Calculated properties

When unstrained LiCl (Fm-3m) is measured, the volume is 17.00 Å³/atom (diffraction). rock-salt LiCl (space group Fm-3m) (-2% uniaxial strain along [111]) was studied in GGA-PBE, where its cell volume per atom equals 17.0 Å^3/atom.
Within Stillinger-Weber (force field), trigonal ordered Hg$_{0.5}$Zn$_{0.5}$Se (space group P3m1) is found to have a cell volume per atom of 25.3 Å^3/atom.
MnGeS2 (space group Pmmm) was studied in GGA-PBEsol, where its cell volume per atom equals 17.3 Å^3/atom.
CsCl-type NdCd (biaxial ε$_{∥}$ = -1%, (110) plane) was studied in SevenNet-l3i5 (machine-learned potential), where its cell volume per atom equals 28.6 Å^3/atom.
orthorhombic TiTaNiAl$_{9}$ intermetallic (space group Fmm2) was studied in GGA-PBEsol, where its cell volume per atom equals 15.2 Å^3/atom.
Within PBE+U, tetragonal rubidium manganese cobalt fluoride Rb$_{2}$MnCoF$_{6}$ (space group P4/mmm) is found to have a cell volume per atom of 15.3 Å^3/atom.
orthorhombic NaAgH$_{2}$O$_{2}$ (space group Pma2) was studied in GGA-PBEsol, where its cell volume per atom equals 10.2 Å^3/atom.
Within LDA, Y3Pd4 (space group R-3) (+3% uniaxial strain along [0001]) is found to have a cell volume per atom of 19.5 Å^3/atom.
rhombohedral manganese iron telluride Mn$_{2}$FeTe$_{3}$ (space group R$\bar{3}$c) (biaxial ε$_{∥}$ = +3%, (0001) plane) was studied in PET-OMat-S (machine-learned potential), where its cell volume per atom equals 22.6 Å^3/atom.
Measurements on In2Ge2O7 (C2/m) find a volume of 12.73 Å³/atom (300 K, diffraction). thortveitite-type In2Ge2O7 (space group C2/m) was studied in GGA-PBEsol, where its cell volume per atom equals 13.0 Å^3/atom.
Within GGA-PBE, monoclinic gallium aluminum antimonide Ga$_{6}$AlSb$_{7}$ (space group Cm) is found to have a cell volume per atom of 30.1 Å^3/atom.
Within PET-OMat-S (machine-learned potential), rhombohedral Ti$_{2}$CSi (space group R$\bar{3}$m) is found to have a cell volume per atom of 13.1 Å^3/atom.